Simulation summary

KTl2 intermetallic in Fd-3m, cubic
functional: r2SCAN
median-to-maximum ratio of the plasma frequencies along the three principal axes: 1

sodium barium niobium oxide (Na2BaNb2O7) in I4/mmm, tetragonal
functional: r2SCAN
formation energy per atom: -2.82 eV/atom

CsLi2YF6 in Fm-3m
functional: HSE06, of the electrons alone, at long wavelengths
birefringence: 0.000
optical index n: 1.620

platinum tin silicide (Pt5SnSi) in P4/mmm, tetragonal
functional: r2SCAN
density: 16.72 g/cc
E_compound − E_competing phases: -13 meV per atom
cohesive energy of the solid: 5.76 eV/atom
electronic density of states at the Fermi level N(EF): 0.14 per eV per atom

Ca4Bi2Te3Cl2 in P-3m1
functional: optB86b-vdW
formation energy per atom: -1.61 eV/atom

tantalum ruthenium carbide (TaRu3C) in Pm-3m, cubic, (100) surface plane, same facet, different termination
functional: PBEsol
WF: 3.90 eV

As2BeO6 in P-31m, trigonal
functional: r²SCAN, of the electrons alone, at long wavelengths
optical index n: 1.967
birefringence: 0.177

potassium titanium sulfide (K2TiS3) in Imm2, orthorhombic
functional: r²SCAN+rVV10
net magnetic moment μ: 0.00 Bohr magnetons per atom

ZrO2 in P42/nmc
functional: r2SCAN
static dielectric constant ε0: 55.9
experiment: static permittivity = 26 (tetragonal, ceramic, 298 K, at 100 kHz)

BeP2O6 (beryllium metaphosphate) in C2/m, monoclinic
functional: a learned potential, on a structure that the potential relaxed and DFT didn't
mean atomic volume of the structure optimised with a machine-learned potential and not with DFT: 15.33 Å^3/atom
MLIP formation energy (MLIP-relaxed structure, no DFT relaxation): -2.615 eV/atom
MLIP energy above competing phases (MLIP-relaxed structure, no DFT relaxation): 33 meV per atom
experiment: BeP2O6 (P21/c): volume = 11.51 Å³/atom (diffraction)

AgAsS2 in C2/c
functional: r²SCAN+rVV10
atomic volume: 20.1 Å^3/atom
experiment: AgAsS2 (R-3): volume = 21.44 Å³/atom (diffraction)

2H-CoCuO2
functional: r2SCAN
density: 6.56 g/cc
E_compound − E_competing phases: -60 meV per atom
cohesive energy of the solid: 4.69 eV/atom

nickel platinum gallium phosphide (Ni4PtGaP) in P4/mmm, tetragonal
functional: r2SCAN
net magnetic moment μ: 0.00 Bohr magnetons per atom

CsGaO6Se2 in R-3m, rhombohedral, temperature: 300
functional: Boltzmann equation in PET-MAD, on a structure that the potential relaxed and DFT didn't
relative coherence contribution to the lattice thermal conductivity at room temperature (BTE, machine-learned potential): 8 %
MLIP-BTE ratio of four-phonon to total scattering for heat-conducting modes at room temperature: 12 %
phonon mean free path at which the normalized cumulative κL reaches 0.5 (BTE with an MLFF, T = 300 K): 9.7 nm

calcium lead bromide (Ca2PbBr6) in P-31m, trigonal
functional: r²SCAN+rVV10
net magnetic moment μ: 0.00 Bohr magnetons per atom

Ti2Be intermetallic in I4/mcm, tetragonal
functional: r2SCAN
atomic volume: 14.0 Å^3/atom